Computed values

r2SCAN+U+rVV10 run on CrVF7 (P-1) finished: cell volume per atom = 12 Å3/atom
r2SCAN run on BGe2Na2Ru2 (#139) finished: cell volume per atom = 18 Å3/atom
r2SCAN+rVV10 run on BiFeNi2 (#38) finished: cell volume per atom = 17 Å3/atom
r2SCAN+rVV10 run on Se3Y2 (#71), spin-paired calculation finished: cell volume per atom = 29 Å3/atom
r2SCAN+rVV10 run on GeSSe3 (#4) finished: cell volume per atom = 28 Å3/atom
r2SCAN run on B2F10Si (#119) finished: cell volume per atom = 15 Å3/atom
r2SCAN+rVV10 run on GeAs2S5 (Pnna) finished: cell volume per atom = 24 Å3/atom
r2SCAN+rVV10 run on Cu3AsP (P-3m1) finished: cell volume per atom = 15 Å3/atom
r2SCAN run on Tb4Fe2Ni2C4H (#131) finished: cell volume per atom = 14 Å3/atom
r2SCAN run on Ni3Pd6Sb (#12) finished: cell volume per atom = 14 Å3/atom
r2SCAN run on CuO3Ta (#2) finished: cell volume per atom = 15 Å3/atom
r2SCAN run on AlO5ScTi (#15) finished: cell volume per atom = 12 Å3/atom
r2SCAN run on AcBi2Na3S2Se4 (#12) finished: cell volume per atom = 27 Å3/atom
r2SCAN+rVV10 run on La2O2P2Pt (#113), spin-paired calculation finished: cell volume per atom = 19 Å3/atom
r2SCAN run on YRhWO6 (P-31c) finished: cell volume per atom = 12 Å3/atom
r2SCAN run on YSc2Ge (Pnma) finished: cell volume per atom = 24 Å3/atom
r2SCAN run on Ca3O5Zr (#12) finished: cell volume per atom = 15 Å3/atom
r2SCAN run on Ru2SiTi2 (#156) finished: cell volume per atom = 14 Å3/atom
r2SCAN+U run on FeO2 (I-42d) finished: cell volume per atom = 15 Å3/atom; vs lab value: FeO2 (P1): volume 14.21 Å³/atom (diffraction)
r2SCAN+rVV10 run on ordered Sb2Te1.5Se1.5 (#8) finished: cell volume per atom = 30 Å3/atom
r2SCAN+U run on Ni2O5Rh2 (#1) finished: cell volume per atom = 10 Å3/atom
r2SCAN run on B2FeNb2 (#127) finished: cell volume per atom = 11 Å3/atom
r2SCAN run on U2TiC2 (Cmce) finished: cell volume per atom = 14 Å3/atom
r2SCAN run on GeO2Si2 (#4) finished: cell volume per atom = 17 Å3/atom
r2SCAN+rVV10 run on HfO6Rb2Te (#225) finished: cell volume per atom = 13 Å3/atom
r2SCAN run on Ag2Mg2O5Si (#40) finished: cell volume per atom = 13 Å3/atom
HSE06+D3 run on Cu3FS (#57) finished: cell volume per atom = 13 Å3/atom
r2SCAN+U+rVV10 run on MoOCl3 (P-421m) finished: cell volume per atom = 22 Å3/atom
r2SCAN+rVV10 run on FeKSSe (#9) finished: cell volume per atom = 26 Å3/atom
r2SCAN run on Cu2ZnO2 (P1) finished: cell volume per atom = 12 Å3/atom
HSE06 run on CuO3Si (#51) finished: cell volume per atom = 13 Å3/atom; vs lab value: CuO3Si (R-3): volume 15.50 Å³/atom (diffraction)
r2SCAN run on ScHfPt6 (R-3m) finished: cell volume per atom = 16 Å3/atom